Simulation summary

With DFT-HSE06, we obtain for trigonal Sn2GeSeTe2 (space group P3m1) ((0001) biaxial strain, ε∥ = -3%, ε⊥ = 0) an energy relative to the unstrained cell of 18.73 meV/atom and a mean in-plane stress, positive in tension of -3.647 GPa.

With DFT (LDA), we obtain for tetragonal Bi2CdPb2 (space group I4/mmm) a density of states within about 0.2 eV of the Fermi level of 0.401 states/eV per atom.

Calculations on hexagonal TiSiC2 (space group P63mc) with DFT (LDA) yield a mean electron effective mass of 0.34 m_e.

With DFT-r2SCAN, we obtain for Nb8Re (space group I4/mmm) (at 4 GPa) a lattice constant a of 9.792 Å, a lattice constant c of 3.228 Å, a density of 9.971 g/cm³, a mean distance to the nearest neighbour of 2.787 Å, a shortest distance from Nb to its first shell of neighbours of 2.767 Å and a longest distance from Nb to its first shell of neighbours of 3.307 Å.

Calculations on AlGaSnBi2 (space group I-4m2) with DFT-PBEsol (remark: doubtful) yield an energy relative to the P4/nmm order of -10.19 meV/atom.

Calculations on rhombohedral NbW (space group R-3m) with AM05 (remark: doubtful: it includes the strain energy of another functional's geometry) yield a formation energy of 0.44 eV/atom.

With PET-OMat-S (machine-learned potential), we obtain for cubic Hg3La3Sb4 (space group I-43d) a shear modulus (Hill average) of 11.21 GPa, a Young's modulus (Hill average) of 31.52 GPa, an elastic constant C11 of 65.47 GPa, an elastic constant C12 of 50.64 GPa, an elastic constant C44 of 14.80 GPa and a Poisson's ratio (Hill average) of 0.406.

Calculations on cubic LiRu2Mn (space group Fm-3m) with MACE-MPA-0 (machine-learned potential) (remark: not the ground state; without LO-TO splitting) yield a highest zone-center phonon frequency of 497 cm-1.

Calculations on triclinic C11H17NS3 (space group P1) with r²SCAN+D4 yield a formation energy of -0.12 eV/atom.

Calculations on monoclinic Re2HfS3Se2Te (space group Cm) (biaxially strained by -2.4% in the (001) plane) with rev-vdW-DF2 yield a mean electron effective mass of 1.11 m_e.

With DFT-HSE06, we obtain for orthorhombic HgAg2GeSe4 (space group Pmn21) a computed band gap of 0.59 eV.

Calculations on hexagonal CuKSe (space group P63/mmc) with DFT (LDA) yield a volume of 22.3 Å³/atom. In experiments on it, the volume is 24.06 Å³/atom (diffraction).

With DFT-r2SCAN, we obtain for Ge5Si4C (space group Imm2) a lattice constant a of 3.758 Å, a lattice constant b of 3.802 Å, a lattice constant c of 26.85 Å, a density of 4.219 g/cm³, a mean distance to the nearest neighbour of 2.288 Å and a shortest distance from Ge to its first shell of neighbours of 2.189 Å.

With r²SCAN+rVV10, we obtain for orthorhombic Mo3WS2Te6 (space group Imm2) ((010) biaxial strain, ε∥ = +1.5%, ε⊥ = 0) a mean distance to the nearest neighbour of 2.629 Å, a shortest distance from Mo to its first shell of neighbours of 2.443 Å and a longest distance from Mo to its first shell of neighbours of 2.751 Å.

Calculations on rhombohedral AlHf2N (space group R3m) with DFT-r2SCAN yield a lattice constant a of 3.164 Å, a lattice constant c of 21.56 Å, a density of 10.61 g/cm³ and a mean distance to the nearest neighbour of 2.404 Å.

With DFT-PBEsol, we obtain for hexagonal NiMn4C2As (space group P-6m2) (biaxially strained by +1.6% in the (11-20) plane) a density of states within about 0.2 eV of the Fermi level of 0.738 states/eV per atom, a spin polarisation near the Fermi level of -13.58 %, a largest spin moment on one atom of 2.084 μB, an energy relative to the unstrained cell of 5.448 meV/atom and a mean in-plane stress, positive in tension of 5.161 GPa.